crystal, symmetry, system, functional, remark, result, observed
In4GaP2Sb3, "R3m, #160", biaxially strained by +2% in the (0001) plane, SevenNet-l3i5+D3(BJ) (machine-learned potential), without LO-TO splitting, ω_max(Γ) 352 1/cm, -
CoPt3Ni4, "P4/mmm, #123", -, WC, -, total magnetic moment per atom 0.7 μB per atom, -
CaMg2Sb2, "P-3m1, #164", -, GLLB-SC, -, hole effective mass mh* harmonically averaged over directions 0.266 m₀, -
potassium monoxide, "Pnma, #62", -, r²SCAN, -, me* 0.40 m₀, -
NiO2F2, P-1, +2.4% uniaxial strain along [010], r2SCAN+rVV10, -, lowest Γ-point phonon frequency excluding acoustic modes (imaginary reported as negative) 160.6 1/cm, -
RbGaBr3, "C2/m, #12", -, LDA, doubtful: it includes the strain energy of another functional's geometry, formation energy per atom -1.4 eV per atom, -
β-gallia, -, -, RS-DDH, -, computed smallest valence-to-conduction band gap at the same k-point 4.785 eV, "smallest direct gap = 4.9 eV (β, ARPES)"
Li2BaBiP, I4mm, -, PET-MAD-S 1.6 (machine-learned potential), -, lowest Γ-point phonon frequency excluding acoustic modes (imaginary reported as negative) 77.44 1/cm, -
Ag2HgSiS2Se2, "C2, #5", -, PBEsol+D3(BJ), doubtful: the gap is so narrow that the bands may be inverted, me* 0.12 m₀, -
Ti2NbAl9, "P-3m1, #164", -, PET-OMAD-S (machine-learned potential), -, aggregate shear-wave velocity VS 3.826 km/s; elastic-constant Debye temperature TD 508.8 K, -
Pd4Cu2InSn, "Cmmm, #65", -, SevenNet-0 (machine-learned potential), -, "shear modulus (VRH average) 25.96 GPa; Young's modulus E in the Hill approximation 73.26 GPa; highest Γ-point phonon frequency of the simulation cell 193.2 1/cm; E_mix (ref. Pd2CuIn and Pd2CuSn, both I4/mmm) -4.427 meV atom⁻¹; Poisson's ratio (Hill) 0.411; longitudinal sound velocity vl (polycrystalline) 4.064 km/s", -
Zr4RhCu, "Cmmm, #65", -, MACE-MPA-0 (machine-learned potential), -, lowest Γ-point phonon frequency excluding acoustic modes (imaginary reported as negative) 63.91 1/cm, -
Heusler NbRu2Al, -, +1.6% strain applied along the [001] axis, PBEsol+DMFT, -, computed band gap 0.0 eV, -
CdZr2N, R-3m, -, PET-OMat-S (machine-learned potential), without LO-TO splitting, ω_max(Γ) 509 1/cm, -
Ga4NAs3, "Pmm2, #25", -, r²SCAN, -, D(E) averaged from about 0.2 eV below to about 0.2 eV above EF 0.019 states/eV per atom, -
Mo3Zn, "Pm-3n, #223", -, AM05, -, cell volume per atom 15 Å³ per atom, -
ZrPd3, "Pm-3m, #221", -, optB86b-vdW, -, cell volume per atom 16 Å³ per atom, ZrPd3 (P63/mmc): volume = 15.74 Å³/atom (diffraction)
NbSi4C5, "P3m1, #156", -, HSE, doubtful: it includes the strain energy of another functional's geometry, formation energy per atom -0.1 eV per atom, -
LiCa4P3N6, "Im-3m, #229", -, SCAN, -, computed band gap 0.0 eV, -
CdSb-type zinc monoarsenide, -, -0.8% strain applied along the [010] axis, PET-MAD-S 1.6 (machine-learned potential), -, E(ε) − E(0) 0.479 meV atom⁻¹; tension-positive uniaxial stress -0.952 GPa, -
HfTa2V3N6, "P-6m2, #187", -, GGA-PBEsol, -, c33 675.6 GPa; c44 157.0 GPa; Poisson's ratio (Hill) 0.257; longitudinal sound velocity vl (polycrystalline) 7.229 km/s; aggregate shear-wave velocity VS 4.137 km/s; elastic-constant Debye temperature TD 644.1 K, -
ScTiMo4, "F-43m, #216", -, SOGGA, -, D(E) averaged from about 0.2 eV below to about 0.2 eV above EF 0.758 states/eV per atom, -
MnFe2Si, "Fm-3m, #225", biaxially strained by -1.6% in the (110) plane, HSE, doubtful, E(ε) − E(0) -79.26 meV atom⁻¹; direction-averaged in-plane stress σip (positive for tension) -4.522 GPa, -
Pb5SSe4, C2/m, -, GGA-PBEsol, -, lowest Γ-point phonon frequency excluding acoustic modes (imaginary reported as negative) 40.23 1/cm; average lattice thermal conductivity at room temperature 1.621 W/(m·K); mean κ_lat of the monoisotopic crystal at room temperature 1.625 W/(m·K), -